[PBEsol] ordered Rb0.5Na0.5ZnBi in P-3m1, No. 164: K0 = 24 GPa
[rVV10] C2HgN2S2 in C2/m, No. 12, at 1.5 GPa (remark: without LO-TO splitting): top zone-centre optical mode = 2063 cm⁻¹ [measured: C2HgN2S2 (C2/m) at ambient pressure: highest zone-centre phonon 2112 cm⁻¹ (Raman spectroscopy)]
[r2SCAN] HgIIn in F-43m, No. 216: enthalpy of formation = -0.3 eV per atom
[HSE06] ordered Sc0.4Ga0.4In0.2N in Immm, No. 71: calculated energy gap = 2.4 eV
[SCAN] hexagonal Si2W, -0.8% uniaxial strain along [11-20]: elastic strain energy = 1.139 meV atom⁻¹, uniaxial tensile stress (negative in compression) = -3.347 GPa
[optB86b-vdW] B2CaO6Si in R-3, No. 148: calculated energy gap = 5.9 eV
[OFR2] Cd3GaIn2Sr2Zn2 in C2, No. 5: enthalpy of formation = -0.3 eV per atom
[LDA] Na3O4Re in I-42m, No. 121: hole eff. mass (directional harmonic avg.) = 4.843 mₑ, G_Hill = 22.69 GPa, Young's modulus (Voigt–Reuss–Hill average) = 59.55 GPa, elastic stiffness constant C11 = 139.1 GPa, elastic stiffness constant C12 = 44.76 GPa
[r2SCAN] zinc blende CaO: average volume per atom = 18 Å³ per atom [measured: CaO (Fm-3m): volume 13.91 Å³/atom (diffraction)]
[HSE06] AlCaMgZn in F-43m, No. 216: calculated energy gap = 0.0 eV
[HSE12] GaTi2Zn in I4/mmm, No. 139: density of states N(E) averaged over approximately EF ± 0.2 eV = 0.526 states/eV per atom, mean magnitude of the group velocity on the Fermi surface = 4.477 10⁵ m/s
[r2SCAN+D3(BJ)-ATM] InSbS3 in Cmc21, +2.4% uniaxial strain along [010]: average volume per atom = 24 Å³ per atom
[HSE06] AlFe2V in Cmmm, No. 65 (remark: doubtful: the average over energy may be far from the value at the Fermi level itself, and can even change the other way): density of states N(E) averaged over approximately EF ± 0.4 eV = 0.197 states/eV per atom
[vdW-DF2] Al2C2Nb3Zr in P3m1, No. 156: average volume per atom = 16 Å³ per atom
[RPA@r2SCAN] ordered Zr1.5Ti0.5BiP in P3m1, No. 156: enthalpy of formation = -1.0 eV per atom
[MACE-MPA-0 (machine-learned potential)] ordered Mg2Sn0.5Ge0.5O4 in P3m1, No. 156: elastic stiffness constant C44 = 38.21 GPa, Hill-averaged Poisson ratio = 0.335, longitudinal acoustic velocity (polycrystalline average) = 6.114 km s⁻¹, polycrystalline shear wave velocity = 3.049 km s⁻¹, elastic-constant Debye temperature TD = 444.8 K
[HSE06] Co2FeNPd in P4/mmm, No. 123: calculated energy gap = 0.0 eV
[PBEsol] ordered CuGa0.5Al0.5TeSe in C2, No. 5: enthalpy of formation = -0.4 eV per atom
[r2SCAN+D4] ordered CuIn0.5Ga0.5Se2 in I-4, No. 82: static dielectric constant ε0 = 11
[r2SCAN] ordered AlAs0.8Sb0.2 in I-4, No. 82, +0.8% uniaxial strain along [001]: strain averaged over the two transverse directions = -0.254 %
[LDA] InNa2NbO4 in I-42m, No. 121: hole eff. mass (directional harmonic avg.) = 1.945 mₑ
[r2SCAN] O2Zr in Pca2_1, No. 29, +0.5% biaxial strain in the (010) plane: average volume per atom = 11 Å³ per atom [measured: unstrained O2Zr (Pca21): volume 11.28 Å³/atom (diffraction)]
[r2SCAN] FO3SeTl in P2_1/m, No. 11: average high-frequency dielectric constant = 3.756, orientationally averaged refractive index in the long-wavelength limit = 1.938
[HSEsol+SOC] C3HfNbTa in P3m1, No. 156, -1.2% biaxial strain in the (11-20) plane: density of states N(E) averaged over approximately EF ± 0.2 eV = 0.210 states/eV per atom